Within PBEsol+DMFT, Fe$_{3}$Sn$_{2}$ in No. 166 is found to have a largest paramagnetic-state d-shell local moment at long times of 1.503 μ_B, a largest instantaneous d-electron local moment of 2.174 μ_B and a mass enhancement factor of 3.668. Within HSE06, CsKOsO$_{4}$ in No. 82 is found to have a m$_{e}$* of 3.42 m_0. Within HSE06, HfMoZr$_{4}$N$_{6}$ in No. 6 (uniaxial strain ∥ [001]: +2.4%) is found to have a computed band gap of 0.00 eV. Within r2SCAN, La4Zn4Mg3In in Pm is found to have a V/N of 25.2 Å3/atom. Na$_{4}$GaCl$_{5}$ in No. 12 (under biaxial strain of -2% in the (001) plane) was studied in PBEsol, where its hole conductivity effective mass (directional harmonic mean) equals 1.978 m_0, its energy relative to the unstrained structure equals 3.308 meV/atom and its average in-plane stress (tensile positive) equals -1.006 GPa. Within PBEsol, InGa$_{2}$Al$_{3}$P$_{6}$ in No. 156 is found to have a hole conductivity effective mass (directional harmonic mean) of 0.364 m_0, a G$_{VRH}$ of 43.62 GPa, a modulus of elasticity (Hill average) of 111.1 GPa, a C$_{11}$ of 145.0 GPa and a C$_{12}$ of 55.48 GPa. LaAlTeSe in No. 6 (uniaxial strain ∥ [010]: -0.75%) was studied in HSE06, where its V/N equals 27.0 Å3/atom. Within PET-MAD-S 1.6 (machine-learned potential), BaPdSn$_{2}$ in No. 15 is found to have a V/N of 28.0 Å3/atom. AgCu$_{2}$Sn$_{5}$ in No. 8 was studied in HSE06, where its V/N equals 22.1 Å3/atom. Fe$_{2}$Al$_{3}$ in No. 164 (lattice fixed to that of Fe$_{2}$Ga$_{3}$) was studied in PBEsol, where its average DOS within approximately ±0.2 eV of the Fermi level equals 0.875 states/eV per atom, its spin polarization P close to the Fermi level equals -53.49 %, its max. atomic spin moment m$_{s}$ equals 1.690 μ_B, its magnetocrystalline anisotropy K per atom (K > 0 for an easy axis) equals 0.093 meV/atom, its magnetocrystalline anisotropy energy density (positive for an easy axis) equals 1.058 MJ/m³ and its orbital magnetic moment of the most magnetic element equals 0.073 μ_B. Pb2MgSe3 in Immm was studied in DD-r2SCANH, where its computed lowest direct bandgap equals 1.767 eV. Within r2SCAN, YSc$_{2}$S$_{3}$ in No. 164 (uniaxial strain ∥ [11$\bar{2}$0]: -1%) is found to have a computed band gap of 0.00 eV. Within LDA, HfVMoGa$_{4}$ in No. 119 (remark: doubtful: it includes the strain energy of another functional's geometry) is found to have an enthalpy of formation of -0.35 eV per atom. Within optB88-vdW, Co2BiSbO6 in R-3 (no spin) is found to have an average DOS within approximately ±0.2 eV of the Fermi level of 0.611 states/eV per atom. Within HSE06, silicon dioxide in No. 141 (uniaxial [100] strain of +1%, laterally clamped) is found to have a computed band gap of 7.41 eV. Experiment gives unstrained SiO2 (α-quartz, P3121) a band gap of 8.9 eV. Within N12, Li$_{2}$GaMnSe$_{4}$ in No. 10 (AFM stacking of FM (010) layers) is found to have a magnetic moment per atom of 0.00 μ_B/atom. Mn$_{4}$NiC$_{2}$As in No. 187 was studied in HSE06 (remark: doubtful), where its C$_{44}$ equals 36.58 GPa, its polycrystalline Poisson's ratio ν (Hill average) equals 0.309, its aggregate compressional wave velocity V$_{P}$ equals 5.282 km s⁻¹, its transverse wave speed c$_{T}$ in a polycrystalline solid equals 2.775 km s⁻¹ and its Debye temperature from elastic constants equals 402.1 K. Within r2SCAN, VMoPd10 in C2/m is found to have a magnetic moment per atom of 0.10 μ_B/atom. rhombohedral lanthanum gallate in No. 167 (+1.8% [0001]/[1$\bar{1}$00] shear strain) was studied in OFR2, where its m$_{e}$* equals 0.48 m_0. Within PBEsol, MnFe$_{2}$Ni$_{8}$ in No. 12 is found to have an enthalpy of formation of -0.05 eV per atom. Within GFN1-xTB (tight binding), Ti$_{4}$AlN$_{3}$ in No. 194 (under biaxial strain of +2.4% in the (0001) plane) is found to have a V/N of 10.5 Å3/atom. As measured, unstrained Ti4AlN3 (P63/mmc) has a volume of 11.33 Å³/atom (diffraction). Sr$_{2}$Pt$_{6}$Si in No. 12 (uniaxial strain ∥ [100]: +1.5%) was studied in HSE06, where its computed band gap equals 0.00 eV. Within PBEsol, Ta8NiC4S8 in R-3m (+0.5% biaxial strain in the (0001) plane) is found to have a V/N of 14.8 Å3/atom. Within r2SCAN, Pb$_{2}$CdSn$_{2}$S$_{5}$ in No. 166 (under biaxial strain of -0.5% in the (0001) plane) is found to have a V/N of 24.4 Å3/atom. CsB$_{3}$S$_{5}$ in No. 1 (uniaxial strain ∥ [100]: +1.5%) was studied in MACE-MPA-0 (machine-learned potential), where its V/N equals 24.5 Å3/atom. Within M05-2X, thallium(I) fluoride in No. 194 is found to have a computed band gap of 6.13 eV. Within HISS, CoPdAu2In in P3m1 (-1% uniaxial strain along [0001]) is found to have a computed band gap of 0.00 eV. Within BEEF-vdW, Ti$_{3}$MoSe$_{8}$ in No. 164 (remark: doubtful: it includes the strain energy of another functional's geometry) is found to have an enthalpy of formation of -0.90 eV per atom. RhCu7 in P-6m2 was studied in LDA (remark: doubtful: it includes the strain energy of another functional's geometry), where its enthalpy of formation equals 0.29 eV per atom. Within PBEsol, MnRu$_{3}$Ga$_{4}$ in No. 123 (lattice fixed to that of MnFe$_{3}$Ga$_{4}$) is found to have an average DOS within approximately ±0.2 eV of the Fermi level of 0.681 states/eV per atom, a spin polarization P close to the Fermi level of -14.39 %, a G$_{VRH}$ of 134.5 GPa, a modulus of elasticity (Hill average) of 355.0 GPa, a C$_{11}$ of 454.0 GPa and a C$_{12}$ of 253.2 GPa. Within HSE06, CoMn$_{2}$TiO$_{6}$ in No. 146 (remark: doubtful) is found to have a m$_{e}$* of 2.87 m_0. Ti$_{3}$Rh$_{4}$Ni in No. 123 was studied in PBEsol (remark: doubtful: the average over energy may be far from the value at the Fermi level itself, and can even change the other way), where its average DOS within approximately ±0.2 eV of the Fermi level equals 0.590 states/eV per atom.